{"compound": "CsHf₂N₃", "space_group": "P-3m1, trigonal", "method": "HSE06", "calculated smallest direct gap [eV]": 2.788}
{"compound": "MgLa2HfO6", "space_group": "C2/m", "method": "PBEsol", "calculated smallest direct gap [eV]": 4.273}
{"compound": "AuBiRb₂", "space_group": "Cmcm, orthorhombic", "method": "DD-PBE0", "calculated smallest direct gap [eV]": 1.409}
{"compound": "AgBaP", "space_group": "P6₃/mmc, hexagonal", "method": "LDA", "remark": "doubtful: the gap is so narrow that the bands may be crossed or inverted", "calculated smallest direct gap [eV]": 0.166}
{"compound": "CGeSi₆", "space_group": "P3m1, trigonal", "method": "GFN1-xTB (tight binding)", "calculated smallest direct gap [eV]": 0.350}
{"compound": "MgSSe₄Zn₄", "space_group": "I-4m2, tetragonal", "method": "HSE06", "calculated smallest direct gap [eV]": 2.685}
{"compound": "AuNaO₂", "space_group": "C2/m, monoclinic", "method": "r²SCAN", "calculated smallest direct gap [eV]": 1.926}
{"compound": "Au₂GeO₃", "space_group": "Cc, monoclinic", "method": "PBEsol", "calculated smallest direct gap [eV]": 0.398}
{"compound": "Al₂BiKO₆", "space_group": "R3, rhombohedral", "system": "at p = 8 GPa", "method": "HSE06", "calculated smallest direct gap [eV]": 1.640}
{"compound": "PRhS", "space_group": "P2₁3, cubic", "system": "fixed RhPSe cell", "method": "DSH", "calculated smallest direct gap [eV]": 2.128}
{"compound": "alpha-SSn", "lab value": "smallest direct gap 1.3 eV (orthorhombic, approximate)", "method": "HSE06", "calculated smallest direct gap [eV]": 1.683}
{"compound": "BiAuTe2", "space_group": "R-3m", "method": "HSE06", "calculated smallest direct gap [eV]": 1.584}
{"compound": "CdO₂Zn", "space_group": "I-42d, tetragonal", "system": "at p = 12 GPa", "method": "HSE06", "calculated smallest direct gap [eV]": 1.543}
{"compound": "GaIn₃SSe₃", "space_group": "Cm, monoclinic", "system": "uniaxially strained by +1.5% along [001], zero transverse strain", "method": "HSE06+D3(BJ)", "calculated smallest direct gap [eV]": 1.230, "ΔE vs. the undeformed cell [meV per atom]": 1.531, "σ_uniaxial (tensile > 0) [GPa]": 1.231}
{"compound": "Si₃Sn", "space_group": "Pmn2₁, orthorhombic", "method": "ωB97X", "calculated smallest direct gap [eV]": 4.975}
{"compound": "PtS", "space_group": "P4₂/m, tetragonal", "system": "-0.75% biaxial strain parallel to (001)", "lab value": "unstrained PtS (P42/mmc): band gap 0.64 eV (thermal gap)", "method": "rev-vdW-DF2", "calculated smallest direct gap [eV]": 0.274}
{"compound": "chalcopyrite CuGaS2", "space_group": "I-42d", "system": "+0.75% biaxial strain in the (001) plane", "lab value": "unstrained CuGaS2 (chalcopyrite, I-42d): band gap 2.43 eV (direct)", "method": "r2SCAN0", "calculated smallest direct gap [eV]": 3.081}
{"compound": "KRb₃S₂", "space_group": "P-4m2, tetragonal", "method": "HSE06", "calculated smallest direct gap [eV]": 2.999, "directionally averaged hole effective mass (harmonic mean) [m₀]": 2.662}
{"compound": "AsIn₄PSb₂", "space_group": "Pmm2, orthorhombic", "system": "+1% biaxial strain parallel to (001)", "method": "HSE03", "calculated smallest direct gap [eV]": 0.174}
{"compound": "GeO₄Sr₂", "space_group": "P2₁/m, monoclinic", "method": "r2SCANh", "calculated smallest direct gap [eV]": 5.233}
{"compound": "Cu₂S₂SeSn", "space_group": "Imm2, orthorhombic", "method": "HSE06", "calculated smallest direct gap [eV]": 0.656, "directionally averaged hole effective mass (harmonic mean) [m₀]": 0.300}
{"compound": "half-Heusler IrSbTi", "space_group": "F-43m, cubic", "system": "-1.2% axial strain in the [110] direction", "lab value": "unstrained IrSbTi (F-43m): smallest direct gap 2.4 eV (powder, diffuse reflectance)", "method": "r²SCAN", "calculated smallest direct gap [eV]": 1.893}
{"compound": "Na₂PtSe₂", "space_group": "Cmc2₁, orthorhombic", "system": "-1.2% axial strain in the [010] direction", "method": "GW (G0W0 from r2SCAN)", "calculated smallest direct gap [eV]": 2.573}
{"compound": "CsHI₂", "space_group": "C2/c, monoclinic", "method": "LDA", "calculated smallest direct gap [eV]": 3.947}
{"compound": "AuCsS", "space_group": "Cmcm, orthorhombic", "method": "HSE06", "calculated smallest direct gap [eV]": 2.898}
{"compound": "α-PtO2", "space_group": "P-3m1", "method": "LDA", "calculated smallest direct gap [eV]": 1.964}
{"compound": "Cd₄SeTe₄Zn", "space_group": "I-4m2, tetragonal", "system": "(001) in-plane biaxial strain of -2.25%, no out-of-plane cell relaxation", "method": "HSE06", "calculated smallest direct gap [eV]": 1.571, "ΔE vs. the undeformed cell [meV per atom]": 10.07, "mean in-plane stress (negative in compression) [GPa]": -2.301}
{"compound": "AlLaLi₂O₄", "space_group": "I-42m, tetragonal", "method": "HSE03", "calculated smallest direct gap [eV]": 6.467}
{"compound": "AlBiInO₆Sb", "space_group": "R3, rhombohedral", "system": "at p = 2 GPa", "method": "PBEsol", "calculated smallest direct gap [eV]": 2.904}
{"compound": "LaNbO4", "space_group": "I41/a", "system": "+1.5% uniaxial strain along [001]", "lab value": "unstrained LaNbO4 (monoclinic fergusonite, C2/c): band gap 4.35 eV (powder, UV-vis diffuse reflectance)", "method": "evGW0@PBEsol", "calculated smallest direct gap [eV]": 6.637}
{"compound": "BiGa₂O₈Sb", "space_group": "Cmmm, orthorhombic", "method": "revPBE0", "calculated smallest direct gap [eV]": 2.374}
{"compound": "Al₄As₃InP₂", "space_group": "R3m, rhombohedral", "method": "HISS", "calculated smallest direct gap [eV]": 2.361}